Compound & Symmetry & Case & Theory & Remark & Result & lab value \\
\hline
NaScSn2O6 & R3 & - & MACE-MPA-0 (machine-learned potential) & - & average volume per atom 12.5 Å³ per atom & - \\
Ge₂Si₃C₃ & #38 & - & PBEsol & - & average DOS within approximately ±0.4 eV of the Fermi level 0.121 states/eV per atom & - \\
wolframite-type GaTaO4 & P2/c & Gd substituting for Ta, 1 in 4 & r2SCAN & - & substitution energy E_sub 4.64 eV & - \\
Ni₂Cu₇ & #189 & Pd replacing Cu (13-fold site), 14.3% Pd doping & optB86b-vdW & - & average DOS within approximately ±0.4 eV of the Fermi level 0.740 states/eV per atom & - \\
Mg₅GaSn & #123 & neutral Mg vacancy defect (14-fold site), cell size N_atoms = 28 & optB88-vdW & - & average DOS within approximately ±0.4 eV of the Fermi level 0.277 states/eV per atom & - \\
PbBiO₂Cl & #63 & (110) face, slab thickness = 20.4 Å & HSEsol & - & EA 2.90 eV & - \\
VRuO₃ & #2 & - & SevenNet-0 (machine-learned potential) & - & softest optical mode frequency at q = 0 (negative if unstable) 124.5 cm^-1 & - \\
Y2CoZn & Fm-3m & - & PBEsol & - & bulk modulus K 84 GPa & - \\
AlB2-type TaB₂ & - & (101̄1) face, slab thickness = 4.1 Å & PBEsol & - & surface energy σ 2.26 J m-2 & - \\
Fe₃Ni & #10 & Co replacing Fe (8-fold site), 16.7% Co doping & HSE06 & - & average DOS within approximately ±0.4 eV of the Fermi level 0.271 states/eV per atom; spin polarisation of the electronic states near the Fermi level -12.77 %; total magnetic moment per cell 18.36 Bohr magnetons; largest local magnetic moment (spin contribution) 3.151 Bohr magnetons & - \\
Ba₃InO & #166 & Zn replacing In, site fraction 1/7 & HSE06 & doubtful: the average over energy may be far from the value at the Fermi level itself, and can even change the other way & average DOS within approximately ±0.4 eV of the Fermi level 0.669 states/eV per atom & - \\
VCr₂Mn & #139 & Cd replacing Mn, site fraction 1/8 & optB86b-vdW & doubtful: it includes the strain energy of another functional's geometry & substitution energy E_sub 3.11 eV & - \\
V₂MoTe₆ & #12 & nanosheet, 2 monolayers & TASK & - & WF 4.51 eV & - \\
CrAl₁₂ & - & film with its surfaces parallel to the (001) planes, thickness of about 8 Å, with substitution of the outermost Al by Zn & HSEsol & - & theoretical band gap 0.00 eV & - \\
Ti₂V₂GaS₈ & #44 & - & SevenNet-l3i5 (machine-learned potential) & - & average volume per atom 18.7 Å³ per atom & - \\
altaite (PbTe) & - & - & SevenNet-l3i5 (machine-learned potential) & - & average volume per atom 35.4 Å³ per atom & volume 33.61 Å³/atom (298 K, diffraction) \\
MgNbPt2 & P4/mmm & neutral H interstitial, 32-atom cell & r2SCAN & - & maximum host-atom displacement Δr_max 0.060 Å & - \\
Ti₅Si₃O & #193 & Zr replacing Ti (8-fold site), 5% Zr doping & r2SCAN & - & average DOS within approximately ±0.4 eV of the Fermi level 0.511 states/eV per atom & - \\
U₃Si & #140 & (101) face, slab thickness = 7.3 Å & PBEsol+SOC & - & average DOS within approximately ±0.2 eV of the Fermi level 3.036 states/eV per atom & - \\
ordered AlP₀.₂₅As₀.₂₅Sb₀.₅ & #8 & - & PBEsol & - & softest optical mode frequency at q = 0 (negative if unstable) 51.36 cm^-1 & - \\
ordered Cd₀.₅Hg₀.₅S₀.₅Se₀.₅ & #156 & Te replacing S (next to 4 Cd), site fraction 1/9 & r2SCAN & - & a 4.290 Å; lattice parameter c 21.02 Å; doped-site bond distance d_avg, averaged over the 4 nearest neighbours 2.810 Å; volumetric strain based on volume per atom 1.757 % & - \\
MgLa₂Ni₄Sb₃ & #115 & neutral Sb vacancy defect (4-fold site), 30-atom cell, μi = μi(pure element) & LDA & doubtful: it includes the strain energy of another functional's geometry & formation energy 4.20 eV & - \\
PbCdSn₂Se₄ & #47 & neutral Pb-on-Se antisite defect (next to 2 Cd and 4 Sn), 32-atom cell, μi = μi(pure element) & r2SCAN & doubtful & formation energy 2.11 eV & - \\
delafossite CuInO₂ & - & Si replacing O, site fraction 1/26 & HSE06 & - & theoretical widest DOS gap near the Fermi level EF 1.362 eV; theoretical energy gap between occupied and unoccupied states 1.362 eV; total magnetic moment per cell 2 Bohr magnetons; largest local magnetic moment (spin contribution) 0.331 Bohr magnetons & - \\
LaFe2C2 & Fddd & (010) surface, 8.5 Å film & OFR2 & doubtful: it includes the strain energy of another functional's geometry & surface energy σ 1.52 J m-2 & - \\
PdNi₂Sn₄ & #166 & - & r2SCAN+rVV10 & - & average DOS within approximately ±0.4 eV of the Fermi level 0.342 states/eV per atom & - \\
simple cubic Po & - & (311) face, slab thickness = 8.0 Å & r2SCAN+D3(BJ) & doubtful: it includes the strain energy of another functional's geometry & surface energy σ 0.36 J m-2 & - \\
FePd₃ & #12 & - & PBEsol+DMFT & - & largest lasting magnetic moment of any d shell in the paramagnetic regime 3.011 Bohr magnetons; largest equal-time local magnetic moment of any d shell 3.115 Bohr magnetons & - \\
Nb₂TiSe₆ & #12 & nanosheet, 1-layer-thick film & r2SCAN+D3(BJ) & - & energy of cleavage 0.47 J m-2 & - \\
ordered PbS₀.₅Se₀.₅ & #65 & Sn replacing Pb (next to 2 S and 4 Se), 12.5% Sn doping & HSE06 & - & theoretical widest DOS gap near the Fermi level EF 0.461 eV; theoretical energy gap between occupied and unoccupied states 0.461 eV & undoped PbS0.5Se0.5 (alloy, Fm-3m): band gap 0.33 eV (300 K) \\
Sr2PbO4-type Cd₂SnO₄ & - & (110) face, slab thickness = 9.7 Å & PBEsol & - & surface energy σ 1.12 J m-2 & - \\
Zn4Se2STe & I-42m & - & PBEsol & - & me* 0.11 m_e & - \\